Compound & Symmetry & Case & experiment & Functional & Remark & Result \\
\hline
tetragonal Ca2NiO4 & I4/mmm, no. 139 & ferromagnetic (110) planes stacked antiferromagnetically & - & r2SCAN & - & density 4.237 g/cm³; mean distance to the nearest neighbour 1.987 Å \\
trigonal W3Se2Te4 & P3m1, no. 156 & - & - & SCAN & - & hole mass (harmonic mean over directions) 0.602 m_e \\
trigonal Hg2CdSeTe2 & P3m1, no. 156 & - & - & PET-OMat-S (machine-learned potential) & - & bulk modulus 37 GPa \\
K3Ca2F7 & I4/mmm & - & - & TM & doubtful: it includes the strain energy of another functional's geometry & formation energy -3.4 eV per atom \\
tetragonal VNi7Ge2 & I4/mmm, no. 139 & under 6 GPa & - & TASK & - & density of states within about 0.2 eV of the Fermi level 0.406 states/eV per atom \\
rhombohedral Cd5Hg3Se6Te2 & R3m, no. 160 & - & - & PET-MAD-S 1.6 (machine-learned potential) & - & elastic constant C44 11.87 GPa; Poisson's ratio (Hill average) 0.355; longitudinal speed of sound in a polycrystal 3.141 km/s; transverse speed of sound in a polycrystal 1.488 km/s; elastic Debye temperature 159.2 K \\
orthorhombic MoO3 & Cmcm, no. 63 & uniaxial strain ∥ [100]: +2%, transverse dimensions constant & MoO3 (orthorhombic alpha-MoO3, Pnma): smallest direct gap = 3.2 eV (nanostructure, diffuse reflectance spectroscopy) & MVS & - & calculated smallest direct gap 1.254 eV \\
Ru4PtNi & Cm & Cm order with 50% unlike pairs & - & PBEsol & - & calculated band gap 0.0 eV \\
tetragonal CaAgO2 & P4/mmm, no. 123 & - & - & TPSS & - & density of states within about 0.2 eV of the Fermi level 0.335 states/eV per atom; mean Fermi velocity 5.568 10⁵ m/s \\
orthorhombic Cd2SnGeP4 & Aem2, no. 39 & - & - & HSEsol & - & calculated band gap 0.8 eV \\
monoclinic AsCl5 & C2/m, no. 12 & under 1 GPa & - & HSE06+D3 & - & volume 26 Å³ per atom \\
tetragonal Ti4AgAl5 & P4/mmm, no. 123 & - & - & LDA & doubtful: it includes the strain energy of another functional's geometry & formation energy -0.4 eV per atom \\
MnIrZn4 & C2/m & - & - & optB88-vdW & - & density of states within about 0.4 eV of the Fermi level 0.383 states/eV per atom; largest spin moment on one atom 3.353 μB \\
monoclinic CsVSe2 & C2/c, no. 15 & ferromagnetic (010) planes stacked antiferromagnetically & - & PBEsol & - & magnetic moment 0.0 μB per atom \\
triclinic MnGa2S2Se2 & P1, no. 1 & - & - & r2SCAN & - & volume 24 Å³ per atom \\
rhombohedral Co2Pt2Ni3 & R-3m, no. 166 & - & - & PBEsol & - & density of states within about 0.2 eV of the Fermi level 1.280 states/eV per atom; spin polarisation near the Fermi level -72.64 %; shear modulus (Hill average) 115.4 GPa; Young's modulus (Hill average) 299.1 GPa; elastic constant C11 444.2 GPa; elastic constant C12 172.3 GPa \\